DFT results

We ran PET-OMat-S (machine-learned potential) on Sc2ZrAgCu2Al3 (space group Amm2) (remark: without LO-TO splitting) and found that its highest zone-center phonon frequency is 312 cm⁻¹. When AlIn3AsSb3 (space group Pmm2) is calculated with HSE06 (remark: without LO-TO splitting), the highest zone-center phonon frequency is 318 cm⁻¹. We ran LDA on Mg4HgO5 (space group I4/m) (remark: without LO-TO splitting) and found that its highest zone-center phonon frequency is 602 cm⁻¹. When CdHgZn2Se4 (space group P3m1) is calculated with PBEsol (remark: without LO-TO splitting), the highest zone-center phonon frequency is 224 cm⁻¹. Experiment gives H2 (P63/mmc) at ambient pressure a highest zone-centre phonon of 4150 cm⁻¹ (coherent Raman spectroscopy of the Q1(0) vibron). When H (space group I4/mmm) (at 3 GPa) is calculated with LDA (remark: without LO-TO splitting), the highest zone-center phonon frequency is 4071 cm⁻¹. When RbRhS2 (space group R-3m) is calculated with SevenNet-0 (machine-learned potential) (remark: without LO-TO splitting), the highest zone-center phonon frequency is 286 cm⁻¹. When Ag2Ga2S3Te (space group C2) (+1.5% biaxial strain in the (010) plane) is calculated with revPBE0 (remark: without LO-TO splitting), the highest zone-center phonon frequency is 336 cm⁻¹. When HfCoNiSi3 (space group R3m) is calculated with PBEsol (remark: without LO-TO splitting), the highest zone-center phonon frequency is 348 cm⁻¹. We ran HISS on HfTa2 (space group P6/mmm) (remark: without LO-TO splitting) and found that its highest zone-center phonon frequency is 160 cm⁻¹. In experiments on CoSb3 (skutterudite, Im-3) at ambient pressure, the highest zone-centre phonon is 275 cm⁻¹ (highest infrared-active F_u mode, far-infrared spectroscopy). When skutterudite CoSb3 (at 0.5 GPa) is calculated with PBEsol (remark: without LO-TO splitting), the highest zone-center phonon frequency is 278 cm⁻¹. We ran r2SCAN on NaAlSnO4 (space group I-4) (remark: without LO-TO splitting) and found that its highest zone-center phonon frequency is 810 cm⁻¹. When CdHg5S4Te2 (space group P3m1) (+3% uniaxial strain along [11-20]) is calculated with SOGGA (remark: without LO-TO splitting), the highest zone-center phonon frequency is 273 cm⁻¹. When ZnO (P63mc) is measured, the highest zone-centre phonon is 552 cm⁻¹ (the silent B1 mode, at 10 K, by inelastic neutron scattering, on a single crystal). When rock-salt ZnO (space group Fm-3m) is calculated with PET-OMat-S (machine-learned potential) (remark: without LO-TO splitting), the highest zone-center phonon frequency is 211 cm⁻¹. When ordered PbGe0.5Sn0.5 (space group Pmm2) (at 3 GPa) is calculated with r2SCAN (remark: without LO-TO splitting), the highest zone-center phonon frequency is 214 cm⁻¹. When Hf2Sn (space group Cmmm) is calculated with HSEsol (remark: without LO-TO splitting), the highest zone-center phonon frequency is 182 cm⁻¹. We ran PET-MAD-S 1.6 (machine-learned potential) on Cd3Zn3SeTe5 (space group P3m1) (at 2 GPa) (remark: without LO-TO splitting) and found that its highest zone-center phonon frequency is 227 cm⁻¹. We ran rVV10 on 1T-VSe2 (+2% uniaxial strain along [0001]) (remark: without LO-TO splitting) and found that its highest zone-center phonon frequency is 311 cm⁻¹. We ran PET-OMAD-S+D3(BJ) (machine-learned potential) on ZnSiO3 (space group R3c) (remark: without LO-TO splitting) and found that its highest zone-center phonon frequency is 838 cm⁻¹. We ran PBEsol on NaAgO2 (space group C2/c) (remark: without LO-TO splitting) and found that its highest zone-center phonon frequency is 581 cm⁻¹. We ran r2SCAN+D3(BJ) on AgF2H (space group P6_3/mmc) (remark: without LO-TO splitting) and found that its highest zone-center phonon frequency is 2059 cm⁻¹. When In6P5Sb (space group P3m1) is calculated with GFN1-xTB (tight binding) (remark: without LO-TO splitting), the highest zone-center phonon frequency is 352 cm⁻¹. We ran HISS on CdSnP2 chalcopyrite (remark: without LO-TO splitting) and found that its highest zone-center phonon frequency is 370 cm⁻¹. When PbGeTe4 (space group I422) (-0.5% biaxial strain in the (001) plane) is calculated with r2SCAN (remark: without LO-TO splitting), the highest zone-center phonon frequency is 177 cm⁻¹. We ran HSE06 on ordered Hf0.5Zr0.5Re2 (space group F-43m) (remark: without LO-TO splitting) and found that its highest zone-center phonon frequency is 253 cm⁻¹.